First-principles data

Calculations on a neutral Si vacancy in Ge2Si (space group I41/amd) (30-atom cell) with optB86b-vdW yield a calculated max. energy gap near E_F of 0.201 eV and a calculated highest occupied to lowest unoccupied eigenvalue gap of 0.000 eV.

With DFT-HSE06, we obtain for Y substituting for La (6-fold site) in weberite-type La3NbO7 (space group No. 62) (1 out of 12) a calculated max. energy gap near E_F of 4.562 eV and a calculated highest occupied to lowest unoccupied eigenvalue gap of 4.562 eV. When undoped La3NbO7 (phase not stated) is measured, the band gap is 3.9 eV (powder).

Calculations on ε-InSe (space group P-6m2) with DFT-HSE06 yield a calculated max. energy gap near E_F of 1.171 eV and a calculated highest occupied to lowest unoccupied eigenvalue gap of 1.171 eV. In the lab, it shows a band gap of 1.31 eV (4 K, near-band-edge photoluminescence peak).

Calculations on Si substituting for P in Ag2CuPS4 (space group No. 82) (1 out of 4) with DFT (LDA) yield a calculated max. energy gap near E_F of 1.035 eV and a calculated highest occupied to lowest unoccupied eigenvalue gap of 0.000 eV.

With DFT-r2SCAN, we obtain for As substituting for Se in BaAg2SiS3Se (space group Cm) (1 in 4) a calculated max. energy gap near E_F of 1.052 eV and a calculated highest occupied to lowest unoccupied eigenvalue gap of 0.000 eV.

Calculations on Se substituting for Zn in gahnite (ZnAl2O4) (1 out of 4) with DFT-r2SCAN yield a calculated max. energy gap near E_F of 2.243 eV and a calculated highest occupied to lowest unoccupied eigenvalue gap of 2.243 eV.

With DFT-HSE06, we obtain for Sr2Sb2O7 weberite a calculated max. energy gap near E_F of 3.401 eV and a calculated highest occupied to lowest unoccupied eigenvalue gap of 3.401 eV. As measured, it has a band gap of 4.3 eV (orthorhombic, powder, UV-vis diffuse reflectance).

With vdW-DF2, we obtain for C substituting for As (site 1 of 2) in CaAsSe3 (space group No. 1) (1 out of 6) a calculated max. energy gap near E_F of 0.548 eV and a calculated highest occupied to lowest unoccupied eigenvalue gap of 0.172 eV.